Computed values

Task: estimate the HSE06+D3(BJ) result for In2Al3P3As2 (R3m).
Answer: theoretical band-gap energy 2.08 eV

Q: What does PBE give for rhombohedral LuSF (#166)?
A: The theoretical band-gap energy is 2.28 eV.

Q: What does LAK give for γ-TeO2 (P212121) (+2% biaxial strain in the (100) plane)?
A: The theoretical band-gap energy is 3.37 eV.
Experimentally, unstrained TeO2 (amorphous) has an optical gap of 3.79 eV (bulk glass).

Task: estimate the PBEsol result for CsCuBr3 (C2221) (-0.5% biaxial strain in the (010) plane).
Answer: theoretical band-gap energy 0.23 eV
Measurements on unstrained CsCuBr3 (orthorhombic, face-sharing octahedral dimers, C2221) find a band gap of 1.8 eV (powder, 300 K, diffuse reflectance UV-Vis).